Crystal; Space group; System; Method; Cell volume per atom [Å³/atom]; measured
tetragonal Al4N2PAs; I-4, no. 82; -; CHGNet 0.3.0 (machine-learned potential); 15.7; -
Mg4Zn2In; R-3m; -; DFT-r2SCAN; 20.7; -
MgPd2As; Fm-3m; -; MS2; 15.3; -
cubic Ge5Sb3; Pm-3m, no. 221; -; MS0; 22.6; -
monoclinic InAlTe3; Cc, no. 9; -; PET-MAD-S 1.6 (machine-learned potential); 34.8; -
orthorhombic ZrTa2C; Cmmm, no. 65; ε_biax = -1% in the (001) plane; PET-OMat-S (machine-learned potential); 16.2; -
trigonal Cd2Zn4S3Se3; P3m1, no. 156; -; PET-MAD-S 1.6 (machine-learned potential); 23.0; -
BaAg3Ge; I4mm; -; DFT-HSE06; 24.4; -
hexagonal RbAcSe2; P63/mmc, no. 194; -; DFT-HSE06; 36.7; -
rhombohedral In2Al3P2Sb3; R3m, no. 160; P = 2 GPa; DFT-r2SCAN; 27.0; -
PbCl2; P21/m; +1% biaxial strain in the (100) plane; DFT-PBEsol; 29.1; unstrained PbCl2 (Pnma): volume 25.91 Å³/atom (diffraction)
rhombohedral Bi2Te3; R-3c, no. 167; -; r2SCAN+D4; 37.9; Bi2Te3 (R-3m): volume 33.95 Å³/atom (diffraction)